When GaHgSbTe (space group Pmn2₁) is calculated with HSE06, the computed bandgap is 0.3 eV.
When Tl₅Y₃ (space group Cmcm) is calculated with r2SCAN, the computed bandgap is 0.0 eV.
We ran HSE06 on W₅VY₃₆O₇₂ (space group P-1) and found that its computed bandgap is 0.0 eV.
When tetragonal InTlSe₂ (space group I4/mcm) is calculated with an optimally tuned hybrid with spin-orbit coupling, the computed bandgap is 1.1 eV. Experiment gives it a band gap of 1.2 eV (indirect).
When ZnPtO3 (space group R-3) is calculated with HSE06, the computed bandgap is 3.3 eV.
We ran r2SCANh on NbKS₂ (space group P6₃/mmc) and found that its computed bandgap is 1.4 eV.
We ran DD-r2SCANH with spin-orbit coupling on Ba₂GeS₄ (space group Pnma) and found that its computed bandgap is 4.1 eV.
When Gd₂Li₂Sb₂Se₉ (space group Pbam) is calculated with HSE06, the computed bandgap is 0.8 eV.
When γ-GaSe (space group R3m) is calculated with HSE06+D3, the computed bandgap is 1.7 eV. In experiments on it, the band gap is 2.0 eV.
We ran HSE06 on Pb₃P₂O₈ (space group C2/c) and found that its computed bandgap is 4.9 eV.
When CaSr₄O₅ (space group R-3m) is calculated with G0W0 with spin-orbit coupling, the computed bandgap is 5.7 eV.
We ran HSE06 on orthorhombic Zr₃N₄ and found that its computed bandgap is 0.7 eV. Measurements on it find a band gap of 1.8 eV (optical absorption).